formula & space group & case & theory & remark & calculated energy gap [eV] & experiment \\
\hline
trigonal ordered Ge0.5Si0.5O2 & #150 & - & GGA-PBE & - & 3.68 & - \\
HfZrGe2O8 & P422 & -2.4% biaxial strain in the (001) plane & HSE06@PBE & - & 5.75 & - \\
tetragonal PbBaZr2O6 & #123 & - & GGA-PBE & - & 3.34 & - \\
cubic ordered Sn0.75Si0.25C & #215 & - & HSE & - & 2.41 & - \\
orthorhombic ordered Ta0.25Nb0.75N & #25 & - & SCAN & - & 0.00 & - \\
orthorhombic CsCuCl3 & #20 & - & HSE & - & 0.70 & CsCuCl3 (hexagonal, P6122): optical gap = 2.2 eV (film, 298 K, direct, UV-Vis Tauc plot) \\
monoclinic Ba3SrO2Br4 & #8 & on the lattice of Ba3SrO2I4 & HSE06@PBE & - & 4.53 & - \\
cubic HfOS & #198 & -0.75% biaxial strain in the (001) plane & GGA-PBEsol & - & 2.68 & - \\
trigonal IrRh & #164 & - & GGA-PBE & - & 0.00 & - \\
monoclinic Mg2ZnPb2 & #13 & on the lattice of Mg2ZnSn2 & r²SCAN & - & 0.00 & - \\
orthorhombic MoGa & #63 & - & LAK & - & 0.00 & - \\
rhombohedral CuSbS2 & #166 & - & MS2 & - & 0.00 & CuSbS2 (Pnma): band gap = 1.4 eV (powder, diffuse reflectance) \\
wurtzite CdS & - & -2.4% biaxial strain in the (0001) plane & GW (G₀W₀@PBE) & - & 1.77 & unstrained CdS (greenockite, P63mc): band gap = 2.4 eV \\
rhombohedral Mn2NBr & #166 & - & GGA-PBEsol & not the ground state & 0.00 & - \\
trigonal SnZnO2 & #156 & - & B3LYP & - & 1.03 & - \\
cubic Cu2NiBi & #225 & - & GGA-PBEsol & - & 0.00 & - \\
monoclinic AuAg9InSb & #6 & - & r²SCAN & - & 0.00 & - \\
tetragonal TaNb2AsO10 & #81 & on the lattice of TaNb2VO10 & GGA-PBEsol & - & 2.88 & - \\
trigonal SrCeO3 & #156 & -4.5% biaxial strain in the (0001) plane & HSE & - & 3.60 & - \\
scheelite-type HfGeO4 & - & - & GW (G₀W₀@PBE) & - & 6.29 & - \\
orthorhombic MgCdHg2Se4 & #25 & - & r²SCAN & - & 0.58 & - \\
CaZnC2O6 & R-3 & - & HSE06@PBE & - & 6.21 & - \\
tetragonal SnCd3S4 & #123 & - & DFT-LDA & - & 0.00 & - \\
trigonal HfPtSe3Te & #156 & +1% biaxial strain in the (0001) plane & optB88-vdW & - & 0.00 & - \\
Ga4PAs3 & Amm2 & -1.5% biaxial strain in the (001) plane & PBE0@PBE & - & 2.33 & Ga4PAs3 (alloy, F-43m): band gap = 1.72 eV (film, photoluminescence) \\
NiIn3 & Pm-3m & - & GGA-PBE & - & 0.00 & - \\
WTaSTe3 & P3m1 & - & DFT-LDA & - & 0.00 & - \\
Al8P4Sb3As & R3m & - & DFT-LDA & - & 0.50 & - \\
orthorhombic BaSrNbTiO6 & #47 & - & r²SCAN & - & 0.00 & - \\
cubic CsSnBr3 & - & +2.4% biaxial strain in the (001) plane, other dimensions held & HSE & - & 1.26 & - \\
tetragonal KInClBr & #99 & - & GGA-PBEsol & - & 2.39 & - \\
tetragonal Ruddlesden-Popper Sr3Hf2O7 & - & - & GGA-PBEsol & - & 3.68 & - \\